First-principles data

Nb5Mn4Rh (space group P4/mmm) was studied in PET-OMat-S (machine-learned potential), where its B_0 equals 205 GPa. Ni4 Rh1 (space group I4/mmm, tetragonal) ((001) biaxial strain, ε = +2%) was studied in r2SCAN, where its electronic density of states near the Fermi level (within about 0.2 eV) equals 1.185 states/eV per atom, its electron spin polarization in an energy window around E_F equals -70.33 %, its maximum local spin moment equals 0.882 μB, its orbital magnetic moment of the most magnetic element equals 0.063 μB, its E_strain equals 7.750 meV per atom and its average in-plane normal stress (+ tensile, − compressive) equals 4.908 GPa. Within PBEsol+DMFT, SnV2S5Te (space group P3m1) (+1.5% biaxial strain in the (0001) plane, other dimensions held) is found to have a computed band gap E_g of 0.00 eV. Within HSE06, SnGeSeTe (space group R3m) (-2% biaxial strain in the (10-10) plane) is found to have a V/N of 27.0 Å³ per atom. Nb3MoC2N2 (space group P3m1) was studied in r2SCAN, where its enthalpy of formation equals -0.82 eV/atom. Within HISS, Mn5 Pd1 (space group P-3m1, trigonal) (keeping the Co5Pd lattice) is found to have an electronic density of states near the Fermi level (within about 0.2 eV) of 0.369 states/eV per atom, an electron spin polarization in an energy window around E_F of -16.83 % and a maximum local spin moment of 3.738 μB. Mn1 O4 Pt1 (space group C2/m, monoclinic) was studied in LAK, where its net magnetization equals 0.50 Bohr magnetons per atom. Nb1 S3 Se3 W2 (space group P3m1, trigonal) was studied in r2SCAN+D3(BJ), where its enthalpy of formation equals -0.88 eV/atom. As measured, unstrained Au2 Nb1 (P6/mmm) has a volume of 16.69 Å³/atom (diffraction). Au2 Nb1 (space group P6/mmm, hexagonal) ((11-20) biaxial strain, ε = -4.5%) was studied in r2SCAN, where its V/N equals 16.3 Å³ per atom. Within PBEsol+DMFT, Co1 Nb4 Ni1 W2 (space group R-3m, rhombohedral) ((0001) biaxial strain, ε = +2%) (remark: doubtful: differences from other cells or methods may come from unequal k-meshes, smearings or other settings) is found to have a max. long-lived d moment (PM state) of 0.742 μB and a quasiparticle mass renormalization of 1.600. Within HSE06, cubic SrTiO3 (space group Pm-3m) (+1.5% shear strain between [001] and [110]) is found to have a mean nearest-neighbour distance of 2.108 Å, a smallest first-neighbour distance of strontium of 2.742 Å and a maximum distance from Sr to its first-shell neighbors of 2.771 Å. K1 Rb1 Te1 Zn1 (space group F-43m, cubic) was studied in RS-DDH, where its computed band gap E_g equals 2.47 eV. Hg5 Se1 Te4 (space group I-4m2, tetragonal) ([001], [110] shear strain component = +1.8%) was studied in Stillinger-Weber (force field), where its E_strain equals 0.603 meV per atom and its shear stress equals 0.326 GPa. Within HSE06, Ag1 Al1 Ca2 Te4 (space group I-42m, tetragonal) is found to have a V/N of 37.5 Å³ per atom. Within rev-vdW-DF2, In1 Sc1 Se1 Te2 (space group R-3m, rhombohedral) (ordered R-3m structure with 33% unlike-atom pairs) is found to have a V/N of 28.8 Å³ per atom. Kr (space group P63/mmc) (-1% uniaxial strain along [1-100]) was studied in rVV10, where its V/N equals 41.9 Å³ per atom.